Computed values

TiWMo2Se4Te4 [Cm, monoclinic]
functional: r2SCAN+D3(BJ)
atomic volume: 23.2 Å^3/atom

HfSnS4 [C2/c]
functional: r2SCAN+D3(BJ)
atomic volume: 23.0 Å^3/atom

CoAu5In2 [Pm, monoclinic]
functional: r2SCAN meta-GGA
remark: doubtful
atomic volume: 17.8 Å^3/atom

Pb4Sn2Mg2Te7S [P1, triclinic]
functional: DFT (PBEsol)
atomic volume: 30.1 Å^3/atom

La2PAs [P4/mmm, tetragonal]
functional: DFT (PBEsol)
atomic volume: 27.6 Å^3/atom

Co2Al5 [R-3m, rhombohedral]
functional: DFT (PBEsol)
atomic volume: 13.7 Å^3/atom
expt.: Co2Al5 (P63/mmc): volume 13.67 Å³/atom (diffraction)

GaAl2In2BP6 [Cm]
functional: r2SCAN meta-GGA
atomic volume: 20.4 Å^3/atom

Zr2NbRh [P4/mmm, tetragonal]
functional: PET-OMAD-S (machine-learned potential)
atomic volume: 18.3 Å^3/atom